DFT results

Q: What does WC+SOC give for a (100) film of Ti3GaAl2 (about 8 Å thick ({112} on the underlying tetragonal axes), with In for the outermost Al)?
A: The near-Fermi-level density of states (DOS, window half-width ≈ 0.2 eV) is 1.239 states/eV per atom.

Task: estimate the r2SCAN result for an Y substitutional on La (6-fold site) in La4Ti3O12 (R-3) (1 in 12).
Answer: a 5.551 Å, unit-cell parameter c 26.17 Å and relative change in volume per atom -0.559 %

Q: What does r2SCAN give for the (11-20) surface of Ca2LaAg2Ge2 (R-3m) (9.1 Å film)?
A: The work function φ is 3.12 eV.

Task: estimate the HSE06 result for a (001)-oriented surface of beryllium diphosphide (BeP2) (P4_12_12) (8.5 Å film).
Answer: E_vac − E_CBM 3.91 eV

Task: estimate the HSE06 result for a (100)-oriented surface of CrAl4 (I4/m) (9.7 Å film).
Answer: near-Fermi-level density of states (DOS, window half-width ≈ 0.2 eV) 0.251 states/eV per atom, spin polarization near the Fermi level -45.98 % and max. atomic spin moment ms 3.467 μ_B

Q: What does PBEsol+D3(BJ) give for magnesium nitride (Mg3N2) (Ia-3)?
A: The calculated maximum bandgap in the neighbourhood of the Fermi energy is 1.638 eV and the calculated HOMO-LUMO gap is 1.638 eV.
Measurements on it find a band gap of 2.8 eV.

Task: estimate the HSE06@PBE result for a (110)-oriented surface of c-boron arsenide (6.8 Å film).
Answer: VBM depth below vacuum 5.65 eV

Task: estimate the HSE06 result for a (11-20)-oriented surface of Eu2O2S (P-3m1) (5.8 Å film) (remark: doubtful: differences from other cells or methods may come from unequal k-meshes, smearings or other settings).
Answer: max. atomic spin moment ms 5.974 μ_B

Q: What does HSE06 give for Ag2Cu4O7F (P1) (close pair)?
A: The near-Fermi-level density of states (DOS, window half-width ≈ 0.4 eV) is 0.277 states/eV per atom.

Q: What does PET-MAD-S 1.6 (machine-learned potential) give for ordered Cs0.5Rb0.5CdP (P-3m1)?
A: The lowest zone-center optical phonon frequency (negative if imaginary) is 45.86 cm^-1.

Q: What does r²SCAN+rVV10 give for ordered Ta0.5Nb0.5Ni (Imma)?
A: The volume is 14.2 Å³ per atom.

Task: estimate the PBEsol result for Au6Zn8Ga (R-3).
Answer: incompressibility 115 GPa

Q: What does r2SCAN give for ordered Co2HfSi1.5Ge0.5 (Amm2)?
A: The near-Fermi-level density of states (DOS, window half-width ≈ 0.4 eV) is 0.505 states/eV per atom and the energy of mixing ΔE_mix (reference states: Co2HfSi2 and Co2HfGe2, both in space group I4/mmm) is 0.808 meV per atom.

Q: What does PBEsol give for neutral Se on the Ni site (4-fold site) in PdNi5Se8 (I-4m2) (28-atom cell)?
A: The near-Fermi-level density of states (DOS, window half-width ≈ 0.4 eV) is 0.540 states/eV per atom.

Task: estimate the HISS result for a (010)-oriented surface of MgCd2O3 (Cc) (5.2 Å film).
Answer: calculated Eg^dir 3.460 eV

Task: estimate the EAM (force field) result for MgPt5Ag2 (I4/mmm).
Answer: volume 15.5 Å³ per atom